Compound & Symmetry & Case & lab value & Method & Remark & Result \\
\hline
SrMg$_2$Bi$_2$ & #139 & +1% biaxial strain in the (001) plane & - & QSGW & - & theoretical lowest direct band-gap energy E$_{dir}$ 0.551 eV \\
W$_4$SeTe$_7$ & #8 & +1.6% uniaxial strain along [001] & - & r2SCAN+rVV10 & without LO-TO splitting & highest Γ-point phonon frequency 262 cm-1 \\
Sn$_4$SiGe$_5$ & #160 & at 0.5 GPa & - & GGA-PBEsol & - & theoretical energy band gap 0.00 eV \\
PdAg & #227 & - & - & revTPSS & doubtful & D(E) averaged from about 0.2 eV below to about 0.2 eV above E$_F$ 0.517 states/eV per atom \\
SnZnSe$_2$ & #160 & at 4 GPa & - & PET-OMat-S+D3(BJ) (machine-learned potential) & - & cell volume per atom 24.1 Å³ per atom \\
K2InBiBr6 & R3 & - & - & r²SCAN & - & cell volume per atom 39.0 Å³ per atom \\
GeC & #166 & -1% biaxial strain in the (0001) plane & - & PET-OMat-S (machine-learned potential) & - & cell volume per atom 12.3 Å³ per atom \\
Y$_2$AgAuTe & #187 & at 1.5 GPa & - & HISS & without LO-TO splitting & highest Γ-point phonon frequency 203 cm-1 \\
rhombohedral perovskite LaCrO₃ & - & - & volume = 11.79 Å³/atom (diffraction) & GGA-PBEsol & not the ground state & cell volume per atom 11.5 Å³ per atom \\
baddeleyite (ZrO$_2$) & - & at 5 GPa & ZrO2 (P21/c) at ambient pressure: volume = 11.72 Å³/atom (diffraction) & GGA-PBEsol & - & cell volume per atom 11.3 Å³ per atom \\
HfMo$_2$SiC$_4$ & #156 & - & - & r²SCAN & - & cell volume per atom 12.9 Å³ per atom \\
LaAg$_2$Pt$_3$ & #65 & - & - & HSEsol & - & cell volume per atom 19.0 Å³ per atom \\
Cd$_3$Pt$_4$Cu & #139 & - & - & r²SCAN & without LO-TO splitting & highest Γ-point phonon frequency 192 cm-1 \\
C$_3$IN & #11 & at 3 GPa & - & HSE06+D3 & - & a 5.142 Å; b 6.025 Å; lattice parameter c 5.902 Å; theoretical density 3.252 g/cc; mean nearest-neighbour (NN) spacing 1.341 Å; shortest bond length from C to its first coordination sphere 1.159 Å \\
NaLiCa$_2$AsP & #6 & 2 + 2 superlattice & - & r²SCAN & - & static k value 10.0 \\
CsRbTlInTe2 & Pm & - & - & GGA-PBEsol & doubtful: two programs disagree under PBEsol & m$_e$* 0.64 m0 \\
InAu$_2$Bi & #6 & at 8 GPa & - & r²SCAN & - & D(E) averaged from about 0.2 eV below to about 0.2 eV above E$_F$ 0.345 states/eV per atom; average Fermi velocity 10.62 10⁵ m/s \\
LuCuO2 & R-3m & -1% biaxial strain in the (10-10) plane & - & r²SCAN & without LO-TO splitting & highest Γ-point phonon frequency 708 cm-1 \\
MgRh$_2$Zn & #225 & on the lattice of MgRh2Si & - & WC & - & theoretical energy band gap 0.00 eV \\
NbW2Mo2C5 & P3m1 & - & - & r²SCAN & - & cell volume per atom 10.6 Å³ per atom \\
Pd$_3$Al$_2$ & #139 & - & - & PET-OMAD-S (machine-learned potential) & without LO-TO splitting & highest Γ-point phonon frequency 302 cm-1 \\
ReB2-type RuB2 & P63/mmc & -1% uniaxial strain along [0001] & - & HSE & - & lowest zone-centre optic mode frequency (negative when imaginary) 184.0 cm-1 \\
Pt$_9$Cd$_2$In & #164 & - & - & r²SCAN & - & cell volume per atom 16.1 Å³ per atom \\
Zr$_2$AuAg & #139 & - & - & GGA-PBEsol & - & enthalpy of formation -0.32 eV per atom \\